Computed values

GW (G0W0@r²SCAN) predicts that Sr₄As₂O (No. 107) has a calculated band gap of 2.1 eV.
GGA-PBEsol predicts that PdNiSn4 (P4/mmm) (+2.25% uniaxial strain along [001]) has a density of states within about 0.2 eV of the Fermi level of 0.411 states/eV per atom, an energy relative to the unstrained cell of 3.080 meV/atom and a uniaxial stress, positive in tension of 2.165 GPa.
Tersoff (force field) gives SiC (No. 156) a volume of 10 Å³/atom. Experimentally, SiC (24-layer polytype, R3m) has a volume of 10.37 Å³/atom (diffraction).
r2SCAN meta-GGA gives the Ag-Pb compound Ag₈Pb (No. 139) a formation energy of 0.0 eV/atom.
MS-B86bl predicts that the Ca-Au-Zn-Ga compound Ca₂Au₄Zn₃Ga (No. 115) (ε_[110] = -3%, uniaxial) (remark: doubtful) has a density of states within about 0.2 eV of the Fermi level of 0.397 states/eV per atom.
PET-MAD-S 1.6+D3(BJ) (machine-learned potential) gives silver aluminum gallium telluride (Ag₂AlGaTe₄) (No. 82) a formation energy of -0.4 eV/atom.
PET-OMat-S (machine-learned potential) gives Rh4Pt6NiRu (P-1) a formation energy of 0.0 eV/atom.
HSE06 hybrid DFT predicts that LiMgPdPb (F-43m) has a formation energy of -0.5 eV/atom.
v2-sregTM gives the Os-Ir compound Os₂Ir (No. 12) (in the unit cell of Fe₂Ir) (remark: doubtful: a control may not isolate what it is meant to, or may not be quite as described) a density of states within about 0.2 eV of the Fermi level of 0.690 states/eV per atom.
GGA-PBEsol predicts that the Gd-Sc-Pb compound GdScPb (No. 139) has a magnetic moment of 2.6 μB/atom.
r²SCAN+D3(BJ)-ATM predicts that the Hf-Ir-Al compound Hf₂IrAl₅ (No. 12) (in the unit cell of Ti₂IrAl₅) has a density of states within about 0.2 eV of the Fermi level of 0.379 states/eV per atom.
r2SCAN meta-GGA predicts that the Ti-Ta-Al compound TiTaAl₆ (No. 12) has a density of states within about 0.2 eV of the Fermi level of 0.300 states/eV per atom.
MS1 gives TiV2Ta3Ge3 (Amm2) (+6.75% shear strain between [001] and [100]) a density of states within about 0.2 eV of the Fermi level of 0.576 states/eV per atom, a spin polarisation near the Fermi level of 41.58 % and a largest spin moment on one atom of 1.247 μB.
HSE06 hybrid DFT gives NaAgZnSnS4 (I-4) (+2% biaxial strain in the (100) plane) a volume of 24 Å³/atom.
r2SCAN meta-GGA gives tantalum titanium silicide (TaTiSi) (No. 189) (in the unit cell of TaMoSi) a mean distance to the nearest neighbour of 2.555 Å and a mean distance from the Ti site to its 4 nearest neighbours of 2.522 Å.
PET-OMat-S (machine-learned potential) predicts that CaLaAuSSe2 (Cmcm) (at 4 GPa) has a volume of 23 Å³/atom.